{"formula": "Pt7Cu5", "sg": "C2/m", "case": "(010) surface, 4.0 Å film", "xc": "r²SCAN", "specific surface energy [J m⁻²]": 2.1}
{"formula": "A15 PtTa3", "case": "neutral V_{Pt}, 32-atom cell, Ta-rich", "xc": "r²SCAN+D3(BJ)-ATM", "remark": "doubtful: it includes the strain energy of another functional's geometry", "E_form [eV]": 3.5}
{"formula": "SnCsS3", "case": "thin (110)-oriented layer, about 7 Å thick, with O for the outermost S", "xc": "HISS", "ionisation energy [eV]": 5.8}
{"formula": "Mg2Sc3Hf", "sg": "P4/mmm", "case": "neutral Sc interstitial, 24-atom cell", "xc": "SCAN", "D(E) averaged from about 0.4 eV below to about 0.4 eV above E_F [states/eV per atom]": 1.042}
{"formula": "Zr3O", "sg": "R-3c", "case": "Co_{Zr}, 1 in 24", "xc": "GGA-PBEsol", "D(E) averaged from about 0.4 eV below to about 0.4 eV above E_F [states/eV per atom]": 0.686, "spin polarization near the Fermi level [%]": -0.54, "net magnetic moment of the simulation cell (spin only) [μ_B]": 0.773, "largest single-site spin moment (m_max) [μ_B]": 0.719}
{"formula": "NiPtO3", "sg": "R-3", "case": "(11-20) surface, 5.1 Å film", "xc": "r²SCAN", "remark": "not the ground state", "workfunction [eV]": 6.8}
{"formula": "Ni2WTiHf2Si6", "sg": "Cm", "xc": "GGA-PBEsol", "formation enthalpy [eV/atom]": -0.5}
{"formula": "Al2Cu3Au", "sg": "I41/amd", "xc": "BLYP", "remark": "doubtful: it includes the strain energy of another functional's geometry", "formation enthalpy [eV/atom]": -0.2}
{"formula": "K2NaScF6", "sg": "I4/m", "case": "(100) surface, 11.9 Å film", "xc": "HSE", "ionisation energy [eV]": 8.2}
{"formula": "Zr3HfBe8", "sg": "Fmmm", "xc": "PET-OMAD-S (machine-learned potential)", "modulus of rigidity (Hill average) [GPa]": 74.03, "Young's modulus E in the Hill approximation [GPa]": 179.7, "highest zone-center phonon frequency of the computed cell [cm⁻¹]": 583.2, "mixing enthalpy with respect to P6/mmm Be2Hf and P6/mmm Be2Zr [meV atom⁻¹]": 0.744, "ν_H": 0.214, "longitudinal wave velocity of the polycrystalline aggregate [km s⁻¹]": 6.087}
{"formula": "MgB2GeO6", "sg": "R-3", "xc": "r²SCAN", "formation enthalpy [eV/atom]": -2.5}
{"formula": "orthorhombic GeS", "sg": "Pnma", "xc": "optB86b-vdW", "theoretical width of the largest electronic gap close to E_F [eV]": 1.107, "theoretical E_gap (HOMO-LUMO) [eV]": 1.107, "measured": "band gap 1.65 eV"}
{"formula": "Ti4C2GeSn", "sg": "P-6m2", "xc": "LDA", "D(E) averaged from about 0.4 eV below to about 0.4 eV above E_F [states/eV per atom]": 0.450}
{"formula": "UB2", "sg": "P6/mmm", "case": "La substituting for U, 1 in 12", "xc": "PET-OMat-S (machine-learned potential)", "energy of substitution [eV]": 2.0}
{"formula": "stannite-type HgCu2GeS4", "case": "Sn_{Hg}, 1 in 4", "xc": "r²SCAN", "cell parameter a [Å]": 5.593, "lattice parameter c [Å]": 10.34, "average distance from the dopant site to its 4 nearest neighbors [Å]": 2.733, "ΔV/V (per-atom volumes) [%]": 1.655}
{"formula": "6H-ZnS", "sg": "No. 186", "case": "B on the Zn site (site 2 of 3), substituted fraction x = 1/18", "xc": "PBE0", "remark": "doubtful: the k-mesh, or the interpolation on it, may be too coarse", "theoretical width of the largest electronic gap close to E_F [eV]": 2.595, "theoretical E_gap (HOMO-LUMO) [eV]": 0.000, "measured": "undoped ZnS (6H, P63mc): band gap 3.84 eV"}
{"formula": "β-Ge3N4", "case": "Li_{Ge}, 1 in 18", "xc": "HSE", "theoretical width of the largest electronic gap close to E_F [eV]": 1.518, "theoretical E_gap (HOMO-LUMO) [eV]": 1.108, "net magnetic moment of the simulation cell (spin only) [μ_B]": 3, "largest single-site spin moment (m_max) [μ_B]": 0.651}
{"formula": "Sc3AsTe2", "sg": "C2/c", "case": "(010) surface, 6.0 Å film", "xc": "PET-OMAD-S (machine-learned potential)", "specific surface energy [J m⁻²]": 1.2}
{"formula": "PtSi", "sg": "I4/mcm", "xc": "GGA-PBEsol", "cell volume per atom [A^3/atom]": 19, "measured": "PtSi (Pnma): volume 14.95 Å³/atom (diffraction)"}
{"formula": "CrPt6Sb", "sg": "P4/mmm", "xc": "HSE", "D(E) averaged from about 0.4 eV below to about 0.4 eV above E_F [states/eV per atom]": 0.378, "spin polarization near the Fermi level [%]": 1.35, "largest single-site spin moment (m_max) [μ_B]": 3.448}
{"formula": "Cu2PdSc4Mg(11-20)", "sg": "R-3m", "case": "11.7 Å film", "xc": "optPBE-vdW", "remark": "doubtful: it includes the strain energy of another functional's geometry", "specific surface energy [J m⁻²]": 1.2}
{"formula": "SnInPd4Ca2", "case": "thin (10-10)-oriented layer, about 8 Å thick", "xc": "r²SCAN", "theoretical bandgap [eV]": 0.0}
{"formula": "Ga4In3AsSb6", "sg": "Cm", "xc": "CAM-B3LYP", "theoretical width of the largest electronic gap close to E_F [eV]": 1.031, "theoretical E_gap (HOMO-LUMO) [eV]": 1.031}
{"formula": "Zn2MgSe2Te(100)", "sg": "Imm2", "case": "8.3 Å film", "xc": "r²SCAN", "ionisation energy [eV]": 6.0}